First-principles data

According to r²SCAN, BaSc2O(BO3)2 in R32 has an atomic volume of 17.7 A^3/atom. According to r²SCAN, tetragonal CuNiSc2 in P4/mmm has an atomic volume of 16.3 A^3/atom. In the lab, H8N2O4S (Pna21) shows a volume of 8.27 Å³/atom (180 K, diffraction). According to r2SCAN+rVV10, ferroelectric H8N2O4S has an atomic volume of 8.0 A^3/atom. At the r²SCAN level, orthorhombic CrMo2W3 in Cmmm shows an atomic volume of 15.1 A^3/atom. As measured, C2H6K3O8P (P-1) has a volume of 12.35 Å³/atom (296 K, diffraction). According to r2SCAN+rVV10, triclinic C2H6K3O8P in P-1 has an atomic volume of 11.9 A^3/atom. According to r2SCAN+rVV10, triclinic AuBr6Tl in P-1 has an atomic volume of 31.8 A^3/atom. According to r²SCAN, RaGa2O4 in P6322 has an atomic volume of 16.5 A^3/atom. According to r²SCAN, tetragonal IrMoNb2 in P4/mmm has an atomic volume of 16.4 A^3/atom.